First-principles data

| Crystal | Space group | Functional | Remark | net magnetic moment μ [Bohr magnetons per atom] | expt. |
|---|---|---|---|---|---|
| scheelite-type europium(II) tungstate | - | HSE06+D3 | D3 may have made this false | 1.17 | - |
| hexagonal B2Nd3Ni13 | P6/mmm | r²SCAN+D3 | in its own antiferromagnetic order; 4f moments left out | 0.00 | B2Nd3Ni13 (phase not stated): saturation moment per atom 0.381 μB (4.2 K, at 9 T) |
| post-perovskite calcium iridate | - | r²SCANh | in its own antiferromagnetic order | 0.00 | saturation moment per atom 0.008 μB (polycrystal, 5 K, SQUID magnetometry) |
| A15 AuTi3 | - | PBE0 | - | 0.03 | - |
| orthorhombic gadolinium monosilicide (GdSi) | Pnma | rVV10 | in its own antiferromagnetic order | 0.00 | saturation moment per atom 3.65 μB (single crystal, in a saturating field, 4.2 K, pulsed-field magnetization up to 40 T) |
| fcc Ca | Fm-3m | MS2 | - | 0.13 | - |
| ferrous orthosilicate olivine | - | PBE+D3 | D3 may have made this false; in its own antiferromagnetic order | 0.00 | - |
| cubic nickel monoxide (NiO) | Fm-3m | revPBE+D3 | D3 may have made this false; in its own antiferromagnetic order | 0.00 | - |
| pyrite iron disulphide | Pa-3 | rev-vdW-DF2 | - | 0.00 | - |
| trirutile-type nickel tantalate | - | optB88-vdW | in its own antiferromagnetic order | 0.00 | - |
| CdCl2-type NiCl2 | R-3m | PBE0 | in its own antiferromagnetic order | 0.00 | - |
| CaCu5-type lanthanum pentanickel | - | r2SCAN | - | 0.30 | - |